Calculated properties

Crystal	Space group	Method	Result	lab value
Sr2AlNbO6	R-3m	r²SCAN	calculated lowest direct bandgap 2.45 eV	-
NaLiAl2O4	#166	HSE06	calculated lowest direct bandgap 7.44 eV	-
wurtzite ZnO	-	PBE0	calculated lowest direct bandgap 3.19 eV; ρ_calc 5.67 g/cm³	band gap 3.37 eV (powder, 10 K, photoluminescence), density 5.7 g/cm³ (hexagonal, 293 K)
Ca3Zr2Nb2N8	#5	HSE06	calculated lowest direct bandgap 2.42 eV	-
Li3TcO5	#2	HSE06	calculated lowest direct bandgap 2.93 eV	-
Ga2O3	#139	HSE06	calculated lowest direct bandgap 2.57 eV	Ga2O3 (β, C2/m): smallest direct gap 4.9 eV (ARPES)
Zn2(BO3)(OH)	#4	HSE06	calculated lowest direct bandgap 5.22 eV	band gap 5.33 eV (powder, 295 K, diffuse reflectance)
SnCl2F2	#139	HSE06	calculated lowest direct bandgap 3.75 eV	-
Rb2Pb(SeO3)2	R-3m	HSE06	calculated lowest direct bandgap 4.76 eV	-
Lu2O2(SO4)	#121	HSE06	calculated lowest direct bandgap 7.13 eV	-
KHgF3	#51	r²SCAN	calculated lowest direct bandgap 2.61 eV	-
Zn3SbI3	#38	HSE06	calculated lowest direct bandgap 1.86 eV	-
CdGeS3	#9	HSE06	calculated lowest direct bandgap 2.85 eV	-
InGe2SbO8	#15	HSE06	calculated lowest direct bandgap 3.47 eV	-
enargite-type Cu3PS4	-	HSE06	calculated lowest direct bandgap 2.34 eV	-
magnesite (MgCO3)	-	HSE06	calculated lowest direct bandgap 7.69 eV	-
SbOCl	#129	HSE06	calculated lowest direct bandgap 3.66 eV	-
Na2SiO2(OH)2	#5	HSE06	calculated lowest direct bandgap 6.48 eV	-
chalcopyrite MgSiAs2	I-42d	HSE06	calculated lowest direct bandgap 1.81 eV	band gap 1.83 eV
Re4Te3Se5	#1	HSE06	calculated lowest direct bandgap 1.45 eV	-
rock salt KCl	-	r²SCAN+rVV10	calculated lowest direct bandgap 5.82 eV	band gap 8.5 eV (NaCl structure, approximate value)
GaTeCl	Pnnm	HSE06	calculated lowest direct bandgap 3.15 eV	-
K3SbSe4	Cmc21	HSE06	calculated lowest direct bandgap 2.39 eV	-
cubic perovskite KPaO3	-	HSE06	calculated lowest direct bandgap 5.36 eV	-